{"formula": "Ge2N2O", "sg": "Cmc21, no. 36", "case": "-1.5% [100] uniaxial strain", "xc": "HSE", "theoretical E_gap [eV]": 4.6}
{"formula": "strontium calcium zirconium oxide (Sr2CaZr3O9)", "sg": "Pm, no. 6", "xc": "MACE-MPA-0 (machine-learned potential)", "shear modulus (VRH average) [GPa]": 79.65, "aggregate Young's modulus Y (VRH) [GPa]": 202.4, "Voigt-Reuss-Hill Poisson ratio ν_VRH": 0.271, "polycrystalline longitudinal sound velocity [km s⁻¹]": 7.125, "isotropic aggregate VS [km s⁻¹]": 3.996, "elastic-constant Debye temperature TD [K]": 548.7}
{"formula": "Cs2CaMn2Te4", "sg": "C2/m", "case": "on the lattice of Cs2CaCd2Te4", "xc": "r²SCAN", "mean nearest-neighbour (NN) spacing [Å]": 3.046, "average Mn-site bond length (4 nearest neighbors) [Å]": 2.794}
{"formula": "C4H4I2ZnN2", "sg": "Imma, no. 74", "case": "under an applied pressure of 3 GPa", "xc": "rVV10", "distance from C to its farthest first-shell neighbor [Å]": 1.086, "change in cell volume [%]": -10.59}
{"formula": "B1 niobium(IV) carbide", "case": "strained +3.38% in shear between [110] and [001]", "xc": "vdW-DF2", "elastic strain energy [meV/atom]": 6.365, "shear stress [GPa]": 5.172}
{"formula": "SiGe7", "sg": "P-4m2", "case": "at 4.5 GPa", "xc": "GGA-PBEsol", "remark": "doubtful: the gap is so narrow that the bands may be inverted", "hole conductivity effective mass (directional harmonic mean) [m₀]": 0.092}
{"formula": "barium strontium aluminum sulfide (BaSrAl4S8)", "sg": "C222, no. 21", "xc": "GGA-PBEsol", "volume [Å^3/atom]": 24}
{"formula": "La2GeBr2", "sg": "R-3m, no. 166", "case": "with the lattice vectors of La2SnBr2", "xc": "optB88-vdW", "hole conductivity effective mass (directional harmonic mean) [m₀]": 0.693}
{"formula": "Lu-Cu compound LuCu5", "sg": "P6/mmm, no. 191", "xc": "r²SCAN", "heat of formation [eV/atom]": -0.2, "measured": "LuCu5 (F-43m): formation enthalpy = -112.8 kJ/mol (powder, direct synthesis calorimetry)"}
{"formula": "indium tin telluride (In4SnTe4)", "sg": "Pa-3, no. 205", "xc": "DFT-LDA", "CBM effective mass [m₀]": 0.08}
{"formula": "InNbS3", "sg": "P21/m", "xc": "rev-vdW-DF2", "N(E) within ~0.2 eV of EF [states/eV per atom]": 0.205}
{"formula": "ordered Ga0.75Al0.25N", "sg": "Cm, no. 8", "xc": "DFT-LDA", "theoretical min. direct gap [eV]": 2.517, "measured": "Ga0.75Al0.25N (alloy, P63mc): band gap = 3.95 eV (film, 106 nm, 300 K, spectroscopic ellipsometry)"}
{"formula": "Ag5FCl4", "sg": "I4/mmm, no. 139", "case": "under biaxial strain of +2.4% in the (001) plane, other dimensions fixed", "xc": "PET-OMAD-S (machine-learned potential)", "elastic strain energy [meV/atom]": 6.563, "mean in-plane stress σ∥ (positive = tensile) [GPa]": 1.980}
{"formula": "AgGaSeSO8", "sg": "C2/m", "case": "C2/m order with 100% unlike pairs", "xc": "B1WC", "optical absorption threshold at 10 per micron [eV]": 6.044, "reflectance R at λ = 589 nm [%]": 7.392, "index of refraction at 589 nm": 1.747, "589 nm extinction coefficient": 0.000, "index of refraction at 193 nm": 2.016, "193 nm extinction coefficient": 0.187}
{"formula": "La2Rh2PdSn3", "sg": "Amm2", "case": "+2% biaxial strain in the (001) plane", "xc": "SevenNet-l3i5 (machine-learned potential)", "elastic strain energy [meV/atom]": 2.651, "mean in-plane stress σ∥ (positive = tensile) [GPa]": 0.846}
{"formula": "Mo-Co-Rh compound Mo2Co5Rh", "sg": "Amm2, no. 38", "case": "under biaxial strain of +1% in the (010) plane", "xc": "HSE", "theoretical E_gap [eV]": 0.0}